Calculated properties

r2SCAN predicts that Ta₄N [R3̄m] has a volume of 15.5 Å³ per atom.
r2SCANh predicts that CuAl₂O₄ [I4₁/amd] has a volume of 9.2 Å³ per atom. When CuAl2O4 (Fd-3m) is measured, the volume is 9.40 Å³/atom (diffraction).
r2SCAN predicts that Mn₂Al₉ [C2/m] has a volume of 14.9 Å³ per atom.
r2SCAN gives Cr₂CoGa [P2/m] a volume of 12.6 Å³ per atom.
r2SCAN gives NiMn2S4 [Fd-3m] a volume of 16.9 Å³ per atom.
r2SCAN+U gives SrLa₂MnO₆ [C2] a volume of 14.6 Å³ per atom.
r2SCAN predicts that Ga₅RuO₄ [P1̄] has a volume of 11.5 Å³ per atom.
r2SCAN+rVV10 gives Mg₃SnP₂Se₂ [Pmn2₁] a volume of 25.7 Å³ per atom.
r2SCAN predicts that MoRu₃P₂ [Pmc2₁] has a volume of 13.3 Å³ per atom.
r2SCAN+rVV10 predicts that HgGaTeSeI [Cm] has a volume of 32.5 Å³ per atom.
r2SCAN gives In₂AlO₄ [P2₁/m] a volume of 12.8 Å³ per atom.
r2SCAN+rVV10 gives IrSbTe₄ [Pc] a volume of 27.4 Å³ per atom.
r2SCAN gives In₂AlN₂ [Cmc2₁] a volume of 15.5 Å³ per atom.
r2SCAN+rVV10 predicts that MnCu₄C₂S₂ [P1] has a volume of 14.3 Å³ per atom.
r2SCAN gives YCoIn₂ [C2/m] a volume of 21.6 Å³ per atom.
HSE06+D3 predicts that zincblende MgTe has a volume of 32.1 Å³ per atom. Experiment gives MgTe (P63mc) a volume of 33.00 Å³/atom (diffraction).
r2SCAN+rVV10 predicts that Nb₂O₄(SeO₃) [P2₁] (nonmagnetic calculation) has a volume of 13.5 Å³ per atom.
r2SCAN predicts that YPO4 [I41/a] has a volume of 10.8 Å³ per atom. Experiment gives YPO4 (I41/amd) a volume of 11.90 Å³/atom (diffraction).
r2SCAN+rVV10 gives BiPtAlSe₄ [C2/m] a volume of 22.3 Å³ per atom.
r2SCAN+rVV10 predicts that NbVS4 [Pmma] has a volume of 18.7 Å³ per atom.
r2SCAN+rVV10 predicts that ZrAsF [P4/nmm] has a volume of 15.1 Å³ per atom.
r2SCAN+rVV10 gives Be₇O₄N₂ [P6₃/mmc] a volume of 6.8 Å³ per atom.
r2SCAN+rVV10 gives Ga₇Te₁₀ [R32] a volume of 31.4 Å³ per atom. When Ga7Te10 (R32) is measured, the volume is 31.10 Å³/atom (diffraction).
r2SCAN predicts that PtAu₂ZrO₅ [Pm] has a volume of 13.2 Å³ per atom.
r2SCAN predicts that Ca₂PdWO₆ [P2₁/c] has a volume of 12.2 Å³ per atom.
r2SCAN predicts that CrAu₇Bi [P2/m] has a volume of 19.1 Å³ per atom.
r2SCAN+rVV10 gives CuAuO(SeO₃) [P2₁/c] a volume of 14.0 Å³ per atom.
r2SCAN+rVV10 predicts that V₃Se₅ [C2/c] has a volume of 20.1 Å³ per atom.
r2SCAN+U predicts that CoSi(BO₃)₂ [R3̄] has a volume of 8.2 Å³ per atom.
r2SCAN predicts that Sc₃Hf₄N₈ [C2/m] has a volume of 12.1 Å³ per atom.
r2SCAN+rVV10 predicts that NpPd₂Sb [Pnma] has a volume of 20.3 Å³ per atom.
r2SCAN+rVV10 gives SiTe₃ [Pna2₁] a volume of 34.3 Å³ per atom.